DFT results

Within r²SCAN+U, F8 Na2 Ni1 Sn1 in #65 is found to have a mean atomic volume of 13.5 Å3/atom.
Mg4 Sn3 in #71 was studied in r2SCAN, where its mean atomic volume equals 23.3 Å3/atom.
Tl3Au2Br7 in I4/mmm was studied in r²SCAN+rVV10, where its mean atomic volume equals 30.8 Å3/atom.
In experiments on Ba2Cr7O14 (R-3m), the volume is 11.13 Å³/atom (diffraction). Within r²SCAN+U, Ba2Cr7O14 in R-3m is found to have a mean atomic volume of 11.6 Å3/atom.
O8 Sn1 Ta1 V2 in #65 was studied in r²SCAN+U, where its mean atomic volume equals 11.0 Å3/atom.
As2 La6 Pt1 Se3 in #12 was studied in r²SCAN+rVV10, where its mean atomic volume equals 28.6 Å3/atom.
Within r²SCAN+rVV10, Cu2 La1 O4 Sb2 Se2 in #139 is found to have a mean atomic volume of 16.6 Å3/atom.
Br6 Er1 Na3 in #5 was studied in r²SCAN+rVV10, where its mean atomic volume equals 29.7 Å3/atom.
Rh1 Zn3 in #139 was studied in r2SCAN, where its mean atomic volume equals 13.4 Å3/atom.
Within r2SCAN, Ca3 Np1 O6 in #148 is found to have a mean atomic volume of 15.1 Å3/atom.
Measurements on B1 Rb3 S3 (P21/c) find a volume of 29.69 Å³/atom (diffraction). Within r²SCAN+rVV10, B1 Rb3 S3 in #14 is found to have a mean atomic volume of 29.0 Å3/atom.
O12 Rb2 Sr1 V4 in #125 was studied in r2SCAN, where its mean atomic volume equals 17.7 Å3/atom.
Br6 Cs2 Cu1 Mn1 in #129 was studied in r²SCAN+U+rVV10, where its mean atomic volume equals 30.0 Å3/atom.
Within r2SCAN, La3CuGa2 in Pnma is found to have a mean atomic volume of 27.1 Å3/atom.
Within r²SCAN+rVV10, K2PrSmS4 in P2/m is found to have a mean atomic volume of 27.3 Å3/atom.
Within r²SCAN+rVV10, Pm1 S6 Sm2 Tl3 in #12 is found to have a mean atomic volume of 27.0 Å3/atom.